Computed values

According to DFT (PBEsol), substitutional Ba on the Sr site in SrRh2B2 (Fddd, No. 70) (1 of 8 replaced) has a ΔE_sub of 0.57 eV.

According to DFT (PBEsol), the TiTaMo4 (010) surface (Cmmm, No. 65) (4.8 Å thick layer) (remark: doubtful) has an electronic DOS in a window of about ±0.2 eV centered on the Fermi energy of 1.933 states/eV per atom.

At the DFT (PBEsol) level, HfTiB4 (I-4m2, No. 119) shows a softest optical mode frequency at q = 0 (negative if unstable) of 249.5 cm-1.

According to hybrid DFT (HSE06), the silver aluminum selenide (11-20) surface (P3m1, No. 156) (5.6 Å thick layer) has an ionisation energy of 6.16 eV.

According to hybrid DFT (HSE06), Ag2CuZn3 (Cmmm, No. 65) has an electronic DOS in a window of about ±0.4 eV centered on the Fermi energy of 0.207 states/eV per atom.

At the DFT (PBEsol) level, the neutral Mg vacancy (12-fold site) in MgPd4As2 (P1, No. 1) (cell size N_atoms = 28) shows an electronic DOS in a window of about ±0.4 eV centered on the Fermi energy of 0.419 states/eV per atom.

At the DFT (PBEsol) level, a neutral S-on-Cr antisite in Cr4NiGaS8 (F-43m, No. 216) (cell size N_atoms = 28) shows an average displacement of first-nearest-neighbor atoms away from the defect site of 0.045 Å and a largest host-atom relaxation distance of 0.067 Å.

At the AM05 level, the lanthanum titanium trioxide (001) surface (C2/m, No. 12) (11.7 Å thick layer) (remark: doubtful: it includes the strain energy of another functional's geometry) shows a γ_surf of 1.58 J m⁻².

At the DFT (PBEsol) level, Ge substituting for As in InGaAsSb (P4mm) (1 in 8) shows an electronic DOS in a window of about ±0.4 eV centered on the Fermi energy of 0.413 states/eV per atom.

According to DFT (PBEsol), the Ag4Zn2Ga5 (001) surface (C2/m, No. 12) (6.3 Å thick layer) has a work function of 4.43 eV.

According to DFT (PBEsol), Ta2TiNb3Pt2 (C2, No. 5) has a mean atomic volume of 16.6 A^3/atom.

At the HISS level, a (010) film of Cs2HOCl (roughly 9 angstroms thick, using the ordered phase's crystallographic axes, outermost cesium atoms replaced by potassium) shows a calculated energy band gap of 5.42 eV.

At the GAM level, substitutional P on the Se site in CdInAlSe4 (I-4, No. 82) (1 of 20 replaced) shows a calculated largest eigenvalue gap in the neighborhood of the Fermi level of 0.903 eV and a calculated gap between the highest occupied and lowest unoccupied levels of 0.903 eV.

According to SCAN+rVV10, the aluminum (10-11) surface (R-3m, No. 166) (12.2 Å thick layer) has an electronic DOS in a window of about ±0.2 eV centered on the Fermi energy of 0.419 states/eV per atom.

According to hybrid DFT (HSE06), the neutral Sc vacancy (3-fold site) in Sc3Si (Pnma, No. 62) (cell size N_atoms = 32) has an electronic DOS in a window of about ±0.4 eV centered on the Fermi energy of 0.768 states/eV per atom.

At the DFT (r2SCAN) level, Sc4As2SbSe (P2/m, No. 10) shows a lattice constant a of 6.864 Å, a b lattice parameter of 3.937 Å, a lattice parameter c of 6.838 Å, a D_calc of 5.051 g cm⁻³, an average nearest-neighbour interatomic distance of 2.755 Å and a mean Sb–neighbor distance (6 nearest neighbors) of 2.872 Å.

According to DFT (LDA), BaMgCuAs2 (I-4m2, No. 119) has an electronic DOS in a window of about ±0.4 eV centered on the Fermi energy of 0.462 states/eV per atom.

At the WC level, Na2Nb2Se3S (P3m1, No. 156) (remark: doubtful: it includes the strain energy of another functional's geometry) shows a formation energy per atom of -1.12 eV atom⁻¹.

According to DFT (r2SCAN), Al substituting for Ga (next to 11 Co and 1 Ga) in Co13Ga3 (Amm2) (1 in 6) has an electronic DOS in a window of about ±0.4 eV centered on the Fermi energy of 0.674 states/eV per atom, a spin polarization near EF of -55.86 %, a net spin magnetic moment per cell of 41.75 μB and a largest local spin magnetic moment μ_spin of 1.816 μB.

At the DFT (PBEsol) level, Pt4In (I4/m, No. 87) shows a bulk modulus B of 233 GPa.

At the HISS level, the silver antimony sulfide (100) surface (Pnma, No. 62) (6.2 Å thick layer) shows a calculated energy band gap of 1.13 eV. In the lab, bulk AgSbS2 (miargyrite, monoclinic, Cc) shows a band gap of 1.72 eV (powder, diffuse reflectance spectroscopy).

According to SOGGA11, a neutral Pd vacancy (site 1 of 5) in Pd12Ag3Ge (P4/mmm) (32-atom cell) has an electronic DOS in a window of about ±0.4 eV centered on the Fermi energy of 0.959 states/eV per atom.

According to DFT (PBEsol), Mg4RhNi (P4/mmm, No. 123) has a bulk modulus B of 66 GPa.

At the hybrid DFT (HSE06) level, the PtIn5 (100) surface (P21/m, No. 11) (4.2 Å thick layer) shows a work function of 3.71 eV.

At the DFT (PBEsol) level, Li2CuTaTe4 (P-42m) shows a bulk modulus B of 12 GPa.

According to DFT (r2SCAN), La3PdPtGe2 (C2/c, No. 15) has a mean atomic volume of 25.5 A^3/atom.

According to MS-B86bl, the (110) surface of AuIn8 (I4/mmm) (13.9 Å film) (remark: doubtful: it includes the strain energy of another functional's geometry) has a γ_surf of 0.28 J m⁻².

At the HISS level, a (100) film of nickel disulfide (t ≈ 9 Å, outermost S atoms replaced with Te) shows an electronic DOS in a window of about ±0.2 eV centered on the Fermi energy of 0.495 states/eV per atom.

According to r²SCAN+D3(BJ), substitutional vanadium on the Ta site in 1T-tantalum disulfide (1 of 9 replaced) has an electronic DOS in a window of about ±0.4 eV centered on the Fermi energy of 0.380 states/eV per atom, a spin polarization near EF of -0.41 %, a net spin magnetic moment per cell of 2.156 μB and a largest local spin magnetic moment μ_spin of 1.878 μB.

At the DFT (PBEsol) level, W3MoCr2 (P4/mmm, No. 123) shows an electronic DOS in a window of about ±0.2 eV centered on the Fermi energy of 0.569 states/eV per atom.

At the DFT (r2SCAN) level, the nickel subsulfide (0001) surface (R32, No. 155) (9.3 Å thick layer) shows an average nearest-neighbour interatomic distance of 2.209 Å, a geometric slab thickness excluding atomic radii of 8.299 Å and a separation of the closest pair of atoms of 2.171 Å.

At the MACE-MPA-0 (machine-learned potential) level, cesium tellurate (I4/mmm, No. 139) shows a mean atomic volume of 20.2 A^3/atom.